{"formula": "BeHg6Te7", "sg": "R3m, rhombohedral", "xc": "PET-OMAD-S (machine-learned potential)", "remark": "without LO-TO splitting", "highest zone-center phonon frequency [cm⁻¹]": 465}
{"formula": "TaMo5", "sg": "P2/m", "case": "+1% uniaxial strain along [100]", "xc": "CHGNet 0.3.0 (machine-learned potential)", "remark": "without LO-TO splitting", "highest zone-center phonon frequency [cm⁻¹]": 157}
{"formula": "MgBe5S2Te4", "sg": "P3m1", "case": "+1.5% uniaxial strain along [0001]", "xc": "DFT-PBEsol", "remark": "without LO-TO splitting", "highest zone-center phonon frequency [cm⁻¹]": 592}
{"formula": "Hg4Se3Te", "sg": "R3m, rhombohedral", "case": "(11-20) in-plane biaxial strain of +2.4%", "xc": "DFT-r2SCAN", "remark": "without LO-TO splitting", "highest zone-center phonon frequency [cm⁻¹]": 164}
{"formula": "TiAuZnAl", "sg": "F-43m, cubic", "xc": "SevenNet-l3i5 (machine-learned potential)", "remark": "without LO-TO splitting", "highest zone-center phonon frequency [cm⁻¹]": 242}
{"formula": "MgTaN2", "sg": "R-3m, rhombohedral", "xc": "DFT-PBEsol", "remark": "without LO-TO splitting", "highest zone-center phonon frequency [cm⁻¹]": 688}
{"formula": "TaNbV3", "sg": "Cm", "case": "at 9 GPa", "xc": "SevenNet-0 (machine-learned potential)", "remark": "without LO-TO splitting", "highest zone-center phonon frequency [cm⁻¹]": 238}
{"formula": "Ir2CuAl4", "sg": "R-3m, rhombohedral", "xc": "PET-OMAD-S (machine-learned potential)", "remark": "without LO-TO splitting", "highest zone-center phonon frequency [cm⁻¹]": 359}
{"formula": "YInF4", "sg": "C2/c, monoclinic", "xc": "PET-MAD-S 1.6 (machine-learned potential)", "remark": "without LO-TO splitting", "highest zone-center phonon frequency [cm⁻¹]": 541}
{"formula": "ZrFeRhGa", "sg": "F-43m", "case": "+1.5% biaxial strain in the (001) plane, other dimensions held", "xc": "DFT-r2SCAN", "remark": "without LO-TO splitting", "highest zone-center phonon frequency [cm⁻¹]": 227}
{"formula": "W2Mo2Ge3Si5", "sg": "P4mm, tetragonal", "xc": "DFT-PBEsol", "remark": "without LO-TO splitting", "highest zone-center phonon frequency [cm⁻¹]": 411}
{"formula": "Sr6Bi3IBr2", "sg": "C2/m, monoclinic", "case": "(001) in-plane biaxial strain of +4.5%", "xc": "DFT-PBEsol", "remark": "without LO-TO splitting", "highest zone-center phonon frequency [cm⁻¹]": 123}
{"formula": "AgCuCdGeS4", "sg": "I-4, tetragonal", "xc": "DFT-r2SCAN", "remark": "without LO-TO splitting", "highest zone-center phonon frequency [cm⁻¹]": 366}
{"formula": "Li3TaSe2Te2", "sg": "Cmm2", "case": "+1.5% uniaxial strain along [010]", "xc": "r2SCAN+D3(BJ)", "remark": "without LO-TO splitting", "highest zone-center phonon frequency [cm⁻¹]": 406}
{"formula": "Cs2CaH2F2", "sg": "I4/mmm, tetragonal", "xc": "DFT-PBEsol", "remark": "without LO-TO splitting", "highest zone-center phonon frequency [cm⁻¹]": 915}
{"formula": "ReCrB2", "sg": "Amm2", "xc": "HISS", "remark": "without LO-TO splitting", "highest zone-center phonon frequency [cm⁻¹]": 825}
{"formula": "TlCl2Br", "sg": "Cm, monoclinic", "case": "3 GPa", "xc": "r2SCAN+D3(BJ)", "remark": "without LO-TO splitting", "highest zone-center phonon frequency [cm⁻¹]": 258}
{"formula": "Sc2HfO", "sg": "P63/mmc", "xc": "SevenNet-0 (machine-learned potential)", "remark": "doubtful: it relaxed to a cell whose proportions differ from the given one's by over 8%; without LO-TO splitting", "highest zone-center phonon frequency [cm⁻¹]": 299}
{"formula": "GaAl2N3", "sg": "I4/mmm, tetragonal", "case": "(001) in-plane biaxial strain of -0.8%", "xc": "DFT-PBEsol", "remark": "without LO-TO splitting", "highest zone-center phonon frequency [cm⁻¹]": 704}
{"formula": "NaCaLaBr6", "sg": "P3, trigonal", "case": "-2.25% biaxial strain parallel to (11-20), zero out-of-plane strain", "xc": "DFT-PBEsol", "remark": "without LO-TO splitting", "highest zone-center phonon frequency [cm⁻¹]": 167}
{"formula": "I-copper tungsten sulfide", "xc": "DFT (LDA)", "remark": "without LO-TO splitting", "highest zone-center phonon frequency [cm⁻¹]": 461}
{"formula": "NbAl", "sg": "Cmmm, orthorhombic", "xc": "DFT-r2SCAN", "remark": "without LO-TO splitting", "highest zone-center phonon frequency [cm⁻¹]": 321}
{"formula": "ZrTa2Rh9", "sg": "P-3m1, trigonal", "case": "-1% axial strain in the [11-20] direction", "xc": "DFT-r2SCAN", "remark": "without LO-TO splitting", "highest zone-center phonon frequency [cm⁻¹]": 257}
{"formula": "Ti2Pt2GeSi", "sg": "R3m", "case": "-1% biaxial strain in the (0001) plane", "xc": "DFT-r2SCAN", "remark": "without LO-TO splitting", "highest zone-center phonon frequency [cm⁻¹]": 337}
{"formula": "Al3InS6", "sg": "Cm, monoclinic", "xc": "DFT-r2SCAN", "remark": "without LO-TO splitting", "highest zone-center phonon frequency [cm⁻¹]": 520}
{"formula": "SnGe3Si6", "sg": "R3m", "case": "+1.2% biaxial strain in the (0001) plane", "xc": "DFT-r2SCAN", "remark": "without LO-TO splitting", "highest zone-center phonon frequency [cm⁻¹]": 478}
{"formula": "SrVF6", "sg": "R-3m, rhombohedral", "case": "(11-20) in-plane biaxial strain of +1%", "xc": "DFT-PBEsol", "remark": "without LO-TO splitting", "highest zone-center phonon frequency [cm⁻¹]": 618}
{"formula": "NaAgF2", "sg": "P21/m", "case": "+2% uniaxial strain along [100]", "xc": "DFT-r2SCAN", "remark": "without LO-TO splitting", "highest zone-center phonon frequency [cm⁻¹]": 314}
{"formula": "GaN", "sg": "P42/mnm", "measured": "GaN (F-43m): highest zone-centre phonon 552 cm⁻¹", "xc": "DFT-r2SCAN", "remark": "without LO-TO splitting", "highest zone-center phonon frequency [cm⁻¹]": 752}
{"formula": "SbNO", "sg": "Cc, monoclinic", "case": "(001) in-plane biaxial strain of +1%", "xc": "DFT-PBEsol", "remark": "without LO-TO splitting", "highest zone-center phonon frequency [cm⁻¹]": 844}
{"formula": "GaBNP", "sg": "Pmc2_1, orthorhombic", "xc": "PET-OMAD-S (machine-learned potential)", "remark": "without LO-TO splitting", "highest zone-center phonon frequency [cm⁻¹]": 835}
{"formula": "CdSn2As2", "sg": "R-3m, rhombohedral", "case": "shear strain of +3% between the [11-20] and [1-100] directions", "xc": "DFT (LDA)", "remark": "without LO-TO splitting", "highest zone-center phonon frequency [cm⁻¹]": 180}